1. Nb4Pd7Mo8Se8S16 [R3m, #160]: r2SCAN volume 18.6 Å³/atom
2. FeSi5O12 [P2, #3]: r2SCAN+U volume 13.2 Å³/atom
3. Be2SnSiP4 [I-4, #82]: r2SCAN volume 18.2 Å³/atom
4. titanium(II) telluride [P6_3/mmc, #194]: r2SCAN volume 23.2 Å³/atom; vs measured: volume 20.34 Å³/atom (diffraction)
5. TiTaMo4 [Cmmm, #65]: r2SCAN volume 16.0 Å³/atom
6. Mg3Cr2F12 [P2_12_12, #18]: r2SCAN volume 11.2 Å³/atom
7. cubic trirubidium antimonide [Fm-3m, #225]: r2SCAN+rVV10 volume 41.8 Å³/atom
8. AgPtO3 [P-1, #2]: r2SCAN volume 12.7 Å³/atom